{"formula": "Cs3KRb2Au3I3", "sg": "No. 8", "xc": "DFT (PBEsol)", "lowest Γ-point phonon frequency excluding acoustic modes (imaginary reported as negative) [cm⁻¹]": 27.90, "direction-averaged optical dielectric constant": 3.372, "isotropically averaged refractive index n(λ → ∞)": 1.836}
{"formula": "Ba6ZrTe3Se5", "sg": "No. 42", "xc": "DFT-LDA", "reciprocal of the direction-averaged inverse hole effective mass [m0]": 0.530}
{"formula": "Cs3RbNa2As2", "sg": "No. 156", "case": "lattice fixed to that of Cs3RbNa2P2", "xc": "r2SCAN meta-GGA", "average distance from each atom to its closest neighbor [Å]": 3.337, "average distance from the As site to its 3 nearest neighbors [Å]": 3.046}
{"formula": "ordered SnS0.25Te0.75", "sg": "No. 166", "case": "+1% strain applied along the [11-20] axis", "xc": "r2SCAN meta-GGA", "strain energy per atom [meV/atom]": 0.430, "σ_uniaxial (tensile > 0) [GPa]": 0.473}
{"formula": "ordered InAs0.5Sb0.5", "sg": "No. 12", "xc": "HSE06 hybrid DFT", "atomic volume [A^3/atom]": 25.4}
{"formula": "MgHe2TiF6", "sg": "Fm-3m", "xc": "DFT-LDA", "bulk modulus B [GPa]": 94}
{"formula": "Ca2CoO3", "sg": "No. 71", "xc": "HSE06 hybrid DFT", "atomic volume [A^3/atom]": 12.3, "expt.": "Ca2CoO3 (Cm): volume 19.71 Å³/atom (diffraction)"}
{"formula": "TiNbMoGa", "sg": "P4mm", "xc": "DFT (PBEsol)", "lowest Γ-point phonon frequency excluding acoustic modes (imaginary reported as negative) [cm⁻¹]": 159.3, "phonon-limited in-plane resistivity ρab at 300 K [uOhm cm]": 26.37, "c-axis electron-phonon resistivity at 300 K [uOhm cm]": 28.57, "EPC constant λ": 0.223, "mean free path of electrons at 300 K [nm]": 8.745}
{"formula": "HfNbF6", "sg": "Fm-3m", "xc": "PBEsol+SOC", "remark": "doubtful: a missing or small moment may come from starting with too little spin, or none", "average DOS within approximately ±0.2 eV of the Fermi level [states/eV per atom]": 1.221}
{"formula": "beta-BeO", "case": "biaxially strained by +2% in the (110) plane", "xc": "DFT (PBEsol)", "strain energy per atom [meV/atom]": 7.703, "average in-plane stress (tensile positive) [GPa]": 8.993}
{"formula": "cubic perovskite SrRuO3", "xc": "WC", "average DOS within approximately ±0.4 eV of the Fermi level [states/eV per atom]": 0.478, "spin polarisation in the vicinity of the Fermi level [%]": -0.31, "maximum local spin moment [μ_B]": 1.021, "expt.": "SrRuO3 (Pnma): ordered moment 1.4 μB (for Ru, at a low temperature, by neutron diffraction, on a powder)"}
{"formula": "Ti2PtPdSi2", "sg": "No. 31", "xc": "DFT (PBEsol)", "Hill shear modulus [GPa]": 100.6, "Hill-averaged Young's modulus [GPa]": 257.4, "VRH Poisson's ratio": 0.279, "polycrystalline longitudinal sound velocity [km/s]": 6.158, "S-wave velocity of the polycrystalline material [km/s]": 3.409, "ΘD (elastic) [K]": 463.8}
{"formula": "Hf3S5Se", "sg": "No. 8", "xc": "PET-MAD-S 1.6+D3(BJ) (machine-learned potential)", "lowest Γ-point phonon frequency excluding acoustic modes (imaginary reported as negative) [cm⁻¹]": 52.71}
{"formula": "PbCd2SeTe2", "sg": "No. 8", "xc": "PET-OMAD-S (machine-learned potential)", "lowest Γ-point phonon frequency excluding acoustic modes (imaginary reported as negative) [cm⁻¹]": 25.11}
{"formula": "Mo2S2SeTe", "sg": "No. 156", "xc": "rVV10", "formation energy per atom [eV atom⁻¹]": -0.44}
{"formula": "Mg2HfZr3In6", "sg": "No. 107", "case": "external pressure of 1.5 GPa", "xc": "PET-OMAD-S (machine-learned potential)", "remark": "without LO-TO splitting", "highest phonon wavenumber at q = 0 (without LO–TO splitting) [cm⁻¹]": 257}
{"formula": "ZrTi2Pd3Zn6", "sg": "No. 44", "xc": "vdW-DF-cx", "average DOS within approximately ±0.4 eV of the Fermi level [states/eV per atom]": 0.481}
{"formula": "Al2SnS", "sg": "No. 122", "xc": "DFT-LDA", "bulk modulus B [GPa]": 58}
{"formula": "AgGaSTe", "sg": "Cc", "xc": "MACE-MPA-0+D3(BJ) (machine-learned potential)", "formation energy per atom [eV atom⁻¹]": -0.37}
{"formula": "NaLaHf2O6", "sg": "No. 146", "xc": "SevenNet-l3i5 (machine-learned potential)", "atomic volume [A^3/atom]": 13.5}
{"formula": "CaIn2SnO6", "sg": "No. 146", "xc": "DFT (PBEsol)", "reciprocal of the direction-averaged inverse hole effective mass [m0]": 2.990, "Hill shear modulus [GPa]": 60.51, "Hill-averaged Young's modulus [GPa]": 159.9, "elastic constant C11 [GPa]": 253.6, "elastic constant C12 [GPa]": 132.9}
{"formula": "LiScAuAl", "sg": "No. 216", "xc": "DFT (PBEsol)", "low-frequency dielectric constant": 24.5}
{"formula": "SnZn3Se2STe", "sg": "No. 8", "xc": "DFT (PBEsol)", "reciprocal of the direction-averaged inverse hole effective mass [m0]": 0.563, "Hill shear modulus [GPa]": 17.42, "Hill-averaged Young's modulus [GPa]": 46.47, "VRH Poisson's ratio": 0.334, "polycrystalline longitudinal sound velocity [km/s]": 3.619}
{"formula": "HfZr3Au2", "sg": "P4mm", "xc": "DFT (PBEsol)", "bulk modulus B [GPa]": 135}